Simulation summary

| Compound | Symmetry | Case | Functional | Result | experimental value |
|---|---|---|---|---|---|
| ordered Ta0.5Nb0.5B | #38 | - | PBEsol | volume 11.1 Å³/atom | - |
| α-germanium monoselenide | - | 2D sheet, 4 layers | vdW-DF-cx | IP 4.63 eV | GeSe (orthorhombic layered, Pnma): ionisation energy 5.48 eV (XPS) |
| SnSiO4 | Pnc2 | - | MACE-MPA-0 (machine-learned potential) | volume 10.2 Å³/atom | - |
| In4N3Cl3 | Cm | - | PBEsol | lowest zone-center optical phonon frequency (negative if imaginary) 39.67 cm-1 | - |
| tungsten disulphide | #194 | 2D sheet, 1 layer | rev-vdW-DF2 | E_vac − E_CBM 3.99 eV | WS2 (R3m): electron affinity 3.62 eV (film, 1 layer, inverse photoemission with UPS) |
| 1T-platinum(IV) selenide | #164 | 2D sheet, 2 layers | PBE+D3(BJ) | energy of cleavage 0.72 J m⁻² | - |
| Al4GeO8 | #12 | - | PBE | a 11.84 angstrom; unit-cell parameter b 2.946 angstrom; c-axis length 9.233 angstrom; density 3.858 g/cc; average distance from each atom to its closest neighbor 1.813 angstrom; conventional unit cell angle β 124.5 degrees | Al4GeO8 (phase not stated): density 3.63 g/cm³ |
| CoPd | C2/m | (100) surface, 4.4 Å film | MEAM (force field) | surface energy γ 1.82 J m⁻² | - |
| Ga4PN3 | #156 | - | r2SCAN | density of states N(E) averaged over approximately EF ± 0.4 eV 0.049 states/eV per atom | - |
| bismuth tribromide | #162 | 2D sheet, 2 layers | PBE+D3(BJ) | E_vac − E_CBM 4.28 eV | - |
| (11-20)-oriented GaAlO3 surface | #148 | 7.4 Å film | PBE | E_vac − E_CBM 4.82 eV | - |
| BiCuSeO | #129 | Cl_Se, 1 in 8 | MACE-MPA-0 (machine-learned potential) | substitution energy -0.71 eV | - |
| ScCu2AlO4 | #164 | neutral V_O (next to 1 Cu and 3 Sc), 32-atom cell, from the pure elements | r2SCAN | E_f 5.95 eV | - |
| CaZn2P2 | #164 | - | PBEsol | calculated min. direct gap 1.019 eV | - |
| Sb4S3Te3 | Cm | sheet, 1 layer | rev-vdW-DF2 | calculated electronic band gap 0.86 eV | - |
| BaTaS3 | P63/mmc | (10-10) surface, 12.0 Å film | PBE | surface energy γ 0.22 J m⁻² | - |